Simulation summary

Q: What does r2SCAN meta-GGA give for CaNi₃ZnAl [No. 10] (-0.5% uniaxial strain along [100])?
A: The longest distance from Zn to its first shell of neighbours is 2.596 Å and the mean transverse strain is 0.144 %.

Q: What does PET-OMat-S (machine-learned potential) give for FeRuCuAl₃ [No. 139]?
A: The formation energy is -0.43 eV/atom.

Q: What does PET-OMat-S (machine-learned potential) give for Ta₂Cu [No. 140]?
A: The lowest optical phonon at the zone centre (negative if imaginary) is 85.01 cm⁻¹.

Q: What does PET-OMat-S (machine-learned potential) give for SrWF₆ [No. 149] (remark: without LO-TO splitting)?
A: The highest zone-center phonon is 580 cm-1.

Q: What does OFR2 give for SrAuIn₂Ge [No. 107] (+1% uniaxial strain along [110], other dimensions held)?
A: The density of states within about 0.2 eV of the Fermi level is 0.252 states/eV per atom, the energy relative to the unstrained cell is 0.764 meV/atom and the uniaxial stress, positive in tension is 0.944 GPa.

Q: What does DFT-LDA give for FeGa [No. 191]?
A: The magnetic moment is 0.77 μB/atom.

Q: What does r2SCAN meta-GGA give for Ga₆P₂AsSb₃ [No. 156] (+1.2% uniaxial strain along [0001])?
A: The volume is 25.1 Å³/atom.

Task: estimate the GGA-PBEsol result for PbCd₃Se₂S₂ [No. 5].
Answer: mean electronic relative permittivity 7.221 and long-wavelength refractive index (mean over directions) 2.687

Q: What does SOGGA give for Ni2HfGe2 [I4/mmm]?
A: The resistivity times mean free path, ρλ (along c) is 7.718 10⁻¹⁶ Ω m².

Task: estimate the r2SCAN meta-GGA result for TiRuGe [No. 194].
Answer: Drude plasma energy (mean over directions) 5.495 eV, Drude plasma energy (in the basal plane) 4.803 eV, Drude plasma energy (along c) 6.666 eV, resistivity times mean free path, ρλ (mean over directions) 8.868 10⁻¹⁶ Ω m², resistivity times mean free path, ρλ (in the basal plane) 11.99 10⁻¹⁶ Ω m² and resistivity times mean free path, ρλ (along c) 5.832 10⁻¹⁶ Ω m²

Q: What does r2SCAN meta-GGA give for AlGaN2 [Cm]?
A: The shear modulus (Hill average) is 121.0 GPa, the Young's modulus (Hill average) is 303.3 GPa, the highest zone-centre vibration of the computed cell is 727.0 cm⁻¹, the energy of mixing from AlN and GaN in the P63mc structure is 5.420 meV/atom, the Poisson's ratio (Hill average) is 0.253 and the Vickers hardness (empirical estimate) is 18.28 GPa.

Task: estimate the HSE06+D3(BJ) result for CuAuF₄ [No. 12].
Answer: volume 13.7 Å³/atom

Q: What does rSCAN give for CsLiCdS2 [P3m1]?
A: The calculated band gap is 1.92 eV.

Task: estimate the r2SCAN meta-GGA result for rutile IrO₂ (+3.38% shear strain between [100] and [001]) (remark: without LO-TO splitting).
Answer: highest zone-center phonon 754 cm-1
Experimentally, unstrained IrO2 (rutile, P42/mnm) has a highest zone-centre phonon of 752 cm⁻¹ (A1g, highest of Raman-active modes only, Raman scattering).

Task: estimate the r2SCAN meta-GGA result for Cs₂ZrBr₅I [No. 107] (-1.6% biaxial strain in the (100) plane).
Answer: energy relative to the unstrained cell 1.390 meV/atom and mean in-plane stress, positive in tension -0.369 GPa

Task: estimate the r2SCAN meta-GGA result for SbB₃N₄ [No. 115].
Answer: density of states within about 0.2 eV of the Fermi level 0.158 states/eV per atom

Task: estimate the DFT-LDA result for VMo₂S₅Se [No. 156].
Answer: calculated band gap 0.00 eV

Q: What does r2SCAN meta-GGA give for RbK4AgO2Te [P4/mmm]?
A: The density is 3.056 g/cm³, the mean distance to the nearest neighbour is 2.586 Å, the lattice constant a is 5.377 Å, the lattice constant c is 9.573 Å, the mean distance from Rb to its 2 nearest neighbours is 2.779 Å and the mean distance from K to its 2 nearest neighbours is 2.706 Å.

Task: estimate the r2SCAN meta-GGA result for SrGa₅ [No. 191].
Answer: formation energy -0.27 eV/atom

Task: estimate the HSE06 hybrid DFT result for delafossite CuAlO₂ [No. 166] (+2% uniaxial strain along [0001]).
Answer: calculated band gap 3.28 eV

Task: estimate the DFT-LDA result for InNi₂Sn [No. 123] (on the lattice of PdNi2Sn).
Answer: magnetic moment 0.00 μB/atom

Task: estimate the r2SCAN meta-GGA result for Pb₃Ga₃Ge₂SbO₁₄ [No. 150].
Answer: formation energy -1.78 eV/atom

Q: What does TPSSh give for Cd₆Te₅Se [No. 8] (+1.5% biaxial strain in the (010) plane)?
A: The calculated smallest direct gap is 1.139 eV.

Q: What does HSE06 hybrid DFT give for Y₂In₂S [No. 166] (remark: without LO-TO splitting)?
A: The highest zone-center phonon is 321 cm-1.

Q: What does SCAN give for CuHfSn [P63mc]?
A: The density of states within about 0.2 eV of the Fermi level is 0.320 states/eV per atom.

Task: estimate the r2SCAN meta-GGA result for SrO [No. 194].
Answer: mean electronic relative permittivity 3.618, long-wavelength refractive index (mean over directions) 1.902 and birefringence (extraordinary less ordinary index) 0.035
In the lab, SrO (Fm-3m) shows a refractive index of 1.87 (average index). In the lab, SrO (NaCl type, Fm-3m) shows an electronic permittivity of 3.31.

Q: What does r2SCAN meta-GGA give for PbSnSSe [No. 10] (-0.5% uniaxial strain along [100])?
A: The energy relative to the unstrained cell is 0.100 meV/atom and the uniaxial stress, positive in tension is -0.240 GPa.

Task: estimate the HSE12 result for ordered Sc₀.₇₅In₀.₂₅N [No. 47] (+1.2% biaxial strain in the (010) plane).
Answer: calculated smallest direct gap 2.149 eV

Q: What does WC give for AgIn₂PSe₂ [No. 119] (+1% biaxial strain in the (001) plane)?
A: The volume is 26.8 Å³/atom.

Q: What does PET-MAD-S 1.6 (machine-learned potential) give for ordered Cd₀.₂₅Mg₀.₅Zn₀.₂₅Se₀.₂₅Te₀.₇₅ [No. 38]?
A: The shear modulus (Hill average) is 16.33 GPa, the Young's modulus (Hill average) is 43.14 GPa, the Poisson's ratio (Hill average) is 0.321, the longitudinal speed of sound in a polycrystal is 3.662 km/s, the transverse speed of sound in a polycrystal is 1.881 km/s and the elastic Debye temperature is 199.8 K.

Q: What does mBEEF give for Cs2K2Mg4SbAs3 [I4mm] (-1.5% biaxial strain in the (001) plane)?
A: The volume is 30.8 Å³/atom.

Task: estimate the r2SCAN meta-GGA result for ZrSiO₄ [No. 119] (remark: without LO-TO splitting).
Answer: highest zone-center phonon 791 cm-1
As measured, ZrSiO4 (zircon, tetragonal, I41/amd) has a highest zone-centre phonon of 1008 cm⁻¹ (Raman spectroscopy).